{"formula": "CaMgH2N2", "sg": "Pnnm", "xc": "DFT (PBEsol)", "hole conductivity effective mass (directional harmonic mean) [m_e]": 0.533, "Voigt–Reuss–Hill shear modulus [GPa]": 59.17, "polycrystalline Young's modulus (Hill) [GPa]": 147.0, "highest phonon frequency at q = 0 for the cell used in the calculation [1/cm]": 3157, "νH": 0.242, "longitudinal sound velocity vl (polycrystalline) [km/s]": 7.865}
{"formula": "tetragonal LiPd₂Pt", "sg": "P4/mmm", "xc": "WC", "enthalpy of formation [eV/atom]": -0.29}
{"formula": "tetragonal Ga₂Hf₃Ru", "sg": "P4/mmm", "xc": "DFT (PBEsol)", "frequency of the lowest Γ-point optical mode (negative values denote imaginary frequencies) [1/cm]": 74.27}
{"formula": "ScAlN2", "sg": "P3m1", "case": "-1% biaxial strain in the (11-20) plane", "xc": "r2SCAN meta-GGA", "atomic volume [A^3/atom]": 12.3}
{"formula": "Mg4HgSe2Te3", "sg": "Imm2", "case": "on the lattice of Mg4MnSe2Te3", "xc": "DFT (PBEsol)", "computed energy gap [eV]": 1.18}
{"formula": "rhombohedral CuLaZn₂", "sg": "R3m", "xc": "MACE-MPA-0 (machine-learned potential)", "bulk elastic modulus [GPa]": 59}
{"formula": "rhombohedral CGe₂Sn", "sg": "R3m", "case": "-2% biaxial strain parallel to (0001)", "xc": "DFT-LDA", "density of states within about 0.2 eV of the Fermi energy [states/eV per atom]": 0.093}
{"formula": "monoclinic BeCdSeTe₃Zn₂", "sg": "Pm", "case": "at a pressure of 2 GPa", "xc": "HSE06 hybrid DFT", "computed smallest direct gap [eV]": 1.847}
{"formula": "monoclinic AsAuKRb", "sg": "P2₁/m", "case": "-0.75% biaxial strain parallel to (010)", "xc": "DSH", "computed smallest direct gap [eV]": 2.042}
{"formula": "monoclinic AuNaSe₂Sr", "sg": "P2/c", "xc": "OFR2", "atomic volume [A^3/atom]": 26.6}
{"formula": "ScRuGa", "sg": "Imma", "xc": "r2SCAN meta-GGA", "density of states within about 0.2 eV of the Fermi energy [states/eV per atom]": 0.667, "direction-averaged Drude plasma frequency [eV]": 3.829, "bulk resistivity × MFP, directional mean [10⁻¹⁶ Ω m²]": 14.38}
{"formula": "rhombohedral InS₂Y", "sg": "R-3m", "xc": "DFT (PBEsol)", "θD^el [K]": 280.9}
{"formula": "hexagonal ClI₃Ti", "sg": "P6₃mc", "case": "at a pressure of 3 GPa", "xc": "DFT-LDA", "computed energy gap [eV]": 1.21}
{"formula": "rhombohedral GaLaO₃", "case": "uniaxially strained by +2.4% along [1-100]", "xc": "DFT (PBEsol)", "computed energy gap [eV]": 3.55, "expt.": "unstrained GaLaO3 (Pnma): band gap 4.4 eV"}
{"formula": "trigonal Cd₃MgSe₆Zn₂", "sg": "P3m1", "case": "+1.6% biaxial strain parallel to (11-20)", "xc": "HSE06 hybrid DFT", "computed energy gap [eV]": 1.66}
{"formula": "hexagonal AsPdSr", "sg": "P6₃/mmc", "xc": "r2SCAN meta-GGA", "mass per unit volume [g cm⁻³]": 6.272, "⟨dNN⟩ [Å]": 2.760, "a [Å]": 4.280, "lattice constant c [Å]": 8.976, "⟨dNN⟩ (As site, 3-fold coordination) [Å]": 2.471, "expt.": "a = 4.242, c = 9.01 Å (295 K, powder XRD)"}
{"formula": "rhombohedral Al₂As₇Ga₃In₂", "sg": "R3m", "xc": "HSE06 hybrid DFT", "computed smallest direct gap [eV]": 0.850}
{"formula": "rhombohedral AcH₆Rh", "sg": "R-3m", "xc": "DFT (PBEsol)", "remark": "doubtful", "hole conductivity effective mass (directional harmonic mean) [m_e]": 0.445}
{"formula": "rhombohedral AlBN₂", "sg": "R3m", "case": "uniaxially strained by +0.75% along [0001]", "xc": "r2SCAN meta-GGA", "frequency of the lowest Γ-point optical mode (negative values denote imaginary frequencies) [1/cm]": 167.9, "isotropic average of the lattice thermal conductivity tensor at 300 K [W/(m·K)]": 33.89, "lattice thermal conductivity perpendicular to the c axis at 300 K [W/(m·K)]": 36.00, "average lattice thermal conductivity of the isotopically pure crystal at 300 K [W/(m·K)]": 34.44}
{"formula": "monoclinic HISeTi", "sg": "Cm", "xc": "r2SCAN+D3(BJ)", "atomic volume [A^3/atom]": 18.5}
{"formula": "rhombohedral C₂CsS₆Sc", "sg": "R-3", "case": "at the lattice parameters of CsAlC₂S₆", "xc": "HSE12s", "computed smallest direct gap [eV]": 2.226}
{"formula": "orthorhombic Br₄KPdRb", "sg": "Pmmm", "case": "shear strain of +3.38% between the [001] and [100] directions", "xc": "HSE06 hybrid DFT", "computed energy gap [eV]": 2.64}
{"formula": "rhombohedral Ta₂V₂W₃", "sg": "R-3m", "xc": "DFT (PBEsol)", "C33 [GPa]": 333.8, "C44 [GPa]": 69.10, "νH": 0.379, "longitudinal sound velocity vl (polycrystalline) [km/s]": 4.659, "polycrystalline transverse sound velocity [km/s]": 2.055, "θD^el [K]": 277.7}
{"formula": "Sr2ScLaIr", "sg": "P4/mmm", "xc": "PET-MAD-S 1.6 (machine-learned potential)", "Voigt–Reuss–Hill shear modulus [GPa]": 17.29, "polycrystalline Young's modulus (Hill) [GPa]": 44.29, "C11 [GPa]": 61.47, "C12 [GPa]": 3.41, "C13 [GPa]": 25.49, "C33 [GPa]": 88.83}
{"formula": "monoclinic BBaNaO₃", "sg": "C2/m", "xc": "r2SCAN meta-GGA", "static dielectric constant ε0": 9.9}
{"formula": "trigonal Bi₂O₆Sr", "sg": "P-31m", "case": "at a pressure of 6 GPa", "xc": "r2SCAN meta-GGA", "remark": "without LO-TO splitting", "highest Γ-point phonon frequency [1/cm]": 612}
{"formula": "tetragonal Ni₂PdPtSi₂", "sg": "P4mm", "xc": "r2SCAN meta-GGA", "ρ(300 K) [μΩ·cm]": 10.9}
{"formula": "monoclinic Se₄Sn₂Te₂V", "sg": "C2/m", "xc": "r2SCAN+rVV10", "remark": "not the ground state; without LO-TO splitting", "highest Γ-point phonon frequency [1/cm]": 225}
{"formula": "rhombohedral Ge₅Pb₃", "sg": "R3m", "xc": "vdW-DF-C09", "atomic volume [A^3/atom]": 28.6}
{"formula": "tetragonal Ge₂Ti₂VZr", "sg": "P-4m2", "xc": "r2SCAN meta-GGA", "a [Å]": 3.723, "lattice constant c [Å]": 7.264, "mass per unit volume [g cm⁻³]": 6.318, "⟨dNN⟩ [Å]": 2.623, "smallest first-neighbour distance of germanium [Å]": 2.618, "maximum first-shell Ge–neighbour separation r_max [Å]": 2.750}
{"formula": "rhombohedral Al₂S₅SeZn₃", "sg": "R3", "case": "(0001) in-plane biaxial strain of -1.5%, no out-of-plane cell relaxation", "xc": "DFT (PBEsol)", "frequency of the lowest Γ-point optical mode (negative values denote imaginary frequencies) [1/cm]": 74.02, "mean high-frequency relative permittivity": 5.852, "isotropically averaged refractive index n(λ → ∞)": 2.419, "extraordinary minus ordinary refractive index": 0.041}
{"formula": "rhombohedral CdHg₄SeTe₄", "sg": "R3m", "case": "shear strain of +3.6% between the [11-20] and [0001] directions", "xc": "DFT (PBEsol)", "remark": "without LO-TO splitting", "highest Γ-point phonon frequency [1/cm]": 159}